Calculated properties

Task: estimate the SevenNet-l3i5 (machine-learned potential) result for Ruddlesden-Popper Ba<sub>2</sub>ZrO<sub>4</sub>.
Answer: volume 18 A^3/atom
Experiment gives it a volume of 17.16 Å³/atom (diffraction).

Q: What does PET-OMat-S (machine-learned potential) give for a (001)-oriented surface of Ni<sub>8</sub>Sn<sub>2</sub>Sb (Immm) (slab thickness = 5.5 Å)?
A: The surface energy σ is 1.8 J m-2.